Calculated properties

Crystal; Symmetry; Case; observed; Theory; Remark; Atomic volume [Å^3/atom]
dibismuth triselenide; P31c; -; Bi2Se3 (R-3m): volume = 28.38 Å³/atom (diffraction); r²SCAN; -; 31
Re3Ir; Pm-3m; +1% biaxial strain in the (001) plane; -; SCAN; -; 14
CoRuAl6; R3m; -; -; GGA-PBEsol; -; 15
Nb4Ru2Mo3; P-3m1; -; -; GGA-PBEsol; -; 16
PuIn3; Pm-3m; -; -; PET-OMat-S (machine-learned potential); -; 25
AgCuBi2O2Se2; P-4m2; -; -; HSE; -; 18
Nb6MoPd; Cmmm; -; -; PET-OMAD-S (machine-learned potential); -; 17
HfZr2CrC4; P-1; C2/m order; -; MACE-MPA-0 (machine-learned potential); -; 12
Ga3AlNBi3; Pmm2; -; -; DFT-LDA; -; 24
Cd7ZnSeTe7; R3m; +2% biaxial strain in the (0001) plane; -; Stillinger-Weber (force field); -; 33
BaMn2Si2; I4/mmm; -; -; MACE-MPA-0 (machine-learned potential); doubtful: it relaxed to a cell whose proportions differ from the given one's by over 8%; 20
GaAl4BAs6; P3m1; -; -; LAK; -; 22
VMnFeSn; F-43m; -; -; GGA-PBEsol; -; 13
MoRu2Al6; Fmmm; +1% biaxial strain in the (001) plane; -; r²SCAN; -; 14
Zn7CuO8; P4/mmm; -2% biaxial strain in the (110) plane; -; SevenNet-l3i5 (machine-learned potential); -; 10
NbCo2Ir; Fm-3m; -; -; GGA-PBEsol; -; 13
Nb6Cr5Ni; Immm; -1.2% uniaxial strain along [001]; -; GGA-PBEsol; -; 14
Ti3CoPt2Si3; P3m1; -1% biaxial strain in the (0001) plane; -; GGA-PBEsol; -; 16
Nb2Pt2Se5Te3; Pm; -; -; rev-vdW-DF2; -; 23
Ru3Pt2Ni; P3m1; -; -; HSE; -; 14
ZnSeO4; I41/a; -; -; rev-vdW-DF2; -; 12
MgBi2O4; C2/m; -; -; HSE; -; 15
Cu4Cd2HfSnS8; Amm2; +1.6% uniaxial strain along [100]; -; GGA-PBEsol; -; 21
MgHfN2; P3m1; -; -; r2SCAN+D3(BJ)-ATM; -; 12
zinc gallium sulfide; P-3m1; at 8 GPa; -; r2SCAN+D3(BJ); -; 18
CoNi5; P-62m; -; -; MEAM (force field); -; 11
Sr2WO4; I4/mmm; -; -; GGA-PBEsol; -; 14
Sn2C3; Imma; -; -; HSE06+D3(BJ); doubtful: it relaxed to a cell whose proportions differ from the given one's by over 8%; 17
CaSrTi2O6; P4/mmm; -; -; SevenNet-0 (machine-learned potential); -; 12
TiRhCu4; F-43m; -; -; GGA-PBEsol; -; 12
Cs2PbF2Br4; I4/mmm; -; -; PBEsol+D3; -; 32
PbSi6C3Ge4; R3m; -; -; GGA-PBEsol; -; 17